Computed values

hexagonal LiSrAs (P6_3/mmc) was studied in SOGGA11, where its single-crystal elastic constant C13 equals 20.90 GPa, its single-crystal elastic constant C33 equals 64.99 GPa, its single-crystal elastic constant C44 equals 33.93 GPa, its median energy of optical excitations equals 3.550 eV, its ν_H equals 0.178 and its isotropic aggregate V_P equals 4.793 km s⁻¹.

Within GGA-PBEsol, tetragonal BaAgGa3 (I4mm) (+2.4% (001) biaxial strain, out-of-plane dimension fixed) is found to have a lowest optical-branch frequency at the BZ center (negative for an imaginary mode) of 62.17 cm^-1.

Within DD-r2SCANH, wolframite-type MgMoO4 (P2/c) is found to have a theoretical lowest direct band-gap energy E_dir of 4.744 eV. Experimentally, MgMoO4 (C2/m) has an optical gap of 4.97 eV (the energy at which the edge's Urbach tails converge, from 100 to 500 K, by optical absorption, on a single crystal).

cubic ordered AlSb0.25As0.75 (P-43m) was studied in PET-OMat-S+D3(BJ) (machine-learned potential), where its isotropic aggregate V_P equals 5.415 km s⁻¹, its v_t (polycrystal) equals 2.998 km s⁻¹ and its Θ_D (elastic) equals 343.3 K.

TaMo5 (C2/m) was studied in PET-MAD-S 1.6 (machine-learned potential), where its volume equals 16 Å^3/atom.

Within MACE-MPA-0 (machine-learned potential), rhombohedral MnFe2Pt (R-3m) (remark: not the ground state) is found to have a lowest optical-branch frequency at the BZ center (negative for an imaginary mode) of 60.46 cm^-1.

tetragonal Au4ZnGe2 (P4/mmm) was studied in GGA-PBEsol, where its formation enthalpy equals 0.0 eV per atom.

HfRhCuSn (F-43m) was studied in r2SCAN meta-GGA (remark: without LO-TO splitting), where its maximum zone-center phonon frequency (no LO-TO splitting) equals 165 cm^-1.

Within r2SCAN meta-GGA, tetragonal ordered Cs0.5Rb0.5K2TeH (I4/mmm) (uniaxial strain ε = -4.5% along [110]) is found to have an energy relative to the unstrained structure of 6.521 meV per atom and a uniaxial stress σ (positive in tension) of -1.420 GPa.

cubic MgZrIrCo (F-43m) (+3% (110) biaxial strain, out-of-plane dimension fixed) was studied in MACE-MPA-0 (machine-learned potential), where its lowest optical-branch frequency at the BZ center (negative for an imaginary mode) equals 139.2 cm^-1.

Pt2FePd5 (I4/mmm) was studied in PET-OMat-S (machine-learned potential), where its formation enthalpy equals -0.1 eV per atom.

half-Heusler HfPdSn (F-43m) (at 1 GPa) was studied in MACE-MPA-0+D3(BJ) (machine-learned potential), where its volume equals 21 Å^3/atom. In the lab, HfPdSn (F-43m) at ambient pressure shows a volume of 20.83 Å³/atom (diffraction).

Within PET-MAD-S 1.6 (machine-learned potential), hexagonal SrPdTe (P-6m2) is found to have a single-crystal elastic constant C44 of 24.27 GPa, a ν_H of 0.288, an isotropic aggregate V_P of 3.914 km s⁻¹, a v_t (polycrystal) of 2.136 km s⁻¹ and a Θ_D (elastic) of 236.9 K.

Within GGA-PBEsol, monoclinic Sr2ZnPBi (P2_1/m) is found to have a formation enthalpy of -0.8 eV per atom.

monoclinic K2CaIBr3 (Cm) (uniaxial strain ε = +1% along [010]) was studied in MS0, where its volume equals 36 Å^3/atom.

InAl2P2Sb (Imm2) was studied in PET-MAD-S 1.6 (machine-learned potential), where its volume equals 25 Å^3/atom.

Within PET-OMAD-S (machine-learned potential), trigonal RbCaSbI6 (P312) (+1.5% biaxial strain parallel to (0001)) is found to have an energy relative to the unstrained structure of 1.397 meV per atom and a mean biaxial stress (tension positive) of 0.317 GPa.

Within GGA-PBEsol, triclinic FeN4 (P-1) (remark: without LO-TO splitting) is found to have a maximum zone-center phonon frequency (no LO-TO splitting) of 1153 cm^-1.

Within r2SCAN+D3(BJ), Ru2Ti2CN (Pm) is found to have an electronic DOS in a window of about ±0.2 eV centered on the Fermi energy of 0.612 states/eV per atom.

B5N4As (I-4m2) was studied in SevenNet-l3i5 (machine-learned potential) (remark: doubtful: it relaxed to a cell whose proportions differ from the given one's by over 8%), where its single-crystal elastic constant C44 equals 124.7 GPa, its ν_H equals 0.291, its Vickers hardness H_V from an empirical formula equals 20.85 GPa, its isotropic aggregate V_P equals 10.43 km s⁻¹, its v_t (polycrystal) equals 5.659 km s⁻¹ and its Θ_D (elastic) equals 976.9 K.

monoclinic Sc2SiGeO7 (Cm) (-1.5% biaxial strain parallel to (001)) was studied in GGA-PBEsol, where its energy relative to the unstrained structure equals 3.083 meV per atom and its mean biaxial stress (tension positive) equals -2.808 GPa.

Within r2SCAN meta-GGA, HfTeSe (C2/m) (+0.75% biaxial strain in the (100) plane) is found to have a theoretical lowest direct band-gap energy E_dir of 0.431 eV.

Within HSE06 hybrid DFT, tetragonal Al3NiPt4 (I4/mmm) is found to have a bulk modulus B of 218 GPa.

Within r2SCAN meta-GGA, hexagonal TiMoInC (P-6m2) is found to have a phonon contribution to the basal-plane electrical resistivity at 300 K of 34.41 micro-ohm cm, a phonon-limited electrical resistivity ρ_c at 300 K of 72.43 micro-ohm cm, an electron-phonon mass enhancement parameter λ of 0.342 and an electron mean free path λ (300 K) of 4.878 nm.